DFT results

WC gives a 2D sheet of PbBi2Te4 a computed direct gap Eg,dir of 1.223 eV.
GGA-PBEsol gives edgarbaileyite (Hg6Si2O7) (uniaxial strain ∥ [010]: -0.5%) a computed direct gap Eg,dir of 1.752 eV.
GGA-PBE gives 4H-SiC (No. 186) (uniaxial strain ∥ [0001]: -0.5%) a computed direct gap Eg,dir of 3.370 eV. As measured, unstrained SiC (cubic, F-43m) has a smallest direct gap of 6.0 eV (300 K).
WC gives Pb2ZrTiO6 (No. 123) a computed direct gap Eg,dir of 2.203 eV.
HSE06@PBE gives Na2MoO4 (No. 227) (uniaxial strain ∥ [001]: +1%) a computed direct gap Eg,dir of 6.345 eV. When unstrained Na2MoO4 (Fd-3m) is measured, the optical gap is 4.57 eV (absorption edge from [F(R)hv]^2 plot, UV-Vis diffuse reflectance).
SCAN predicts that GeSi3 (No. 160) has a computed direct gap Eg,dir of 1.469 eV.
HSE06@PBE predicts that BN (No. 187) (+2% (0001) biaxial strain) has a computed direct gap Eg,dir of 5.665 eV. Experiment gives BN (hexagonal (h-BN), P63/mmc) a smallest direct gap of 6.45 eV (film, doped, 300 K, photocurrent excitation spectroscopy).
GW (G0W0 from PBE) gives alpha-MgH2 a computed direct gap Eg,dir of 6.726 eV.
r²SCAN+D3(BJ)-ATM gives In5ScN6 (No. 157) a computed direct gap Eg,dir of 1.011 eV.
GGA-PBEsol predicts that Cd2HgS2Se (No. 44) has a computed direct gap Eg,dir of 0.208 eV.
HSE06@PBE gives MgF2 (No. 194) a computed direct gap Eg,dir of 8.039 eV. Experiment gives MgF2 (P42/mnm) a band gap of 12.2 eV.
PBE0 gives ThO2 (No. 141) a computed direct gap Eg,dir of 5.340 eV. In the lab, ThO2 (fluorite (cubic), Fm-3m) shows a band gap of 5.4 eV (single crystal, spectroscopic ellipsometry).
GW (G0W0 from PBE) gives cubic BaTiO3 a computed direct gap Eg,dir of 3.160 eV. In experiments on it, the band gap is 3.41 eV (thermal gap from high-temperature equilibrium conductivity (above 600 C), conductivity minimum vs PO2).
PBE+D3(BJ) predicts that Ti2N2ClBr (No. 25) (-1.5% (001) biaxial strain) has a computed direct gap Eg,dir of 0.657 eV.
DFT-LDA gives rock salt CsCl (No. 225) a computed direct gap Eg,dir of 4.995 eV. Experiment gives CsCl (CsCl type, Pm-3m) a band gap of 8.3 eV (mostly low-temperature values).
HSE06 hybrid DFT predicts that K2CuBiCl6 (No. 225) has a computed direct gap Eg,dir of 3.075 eV.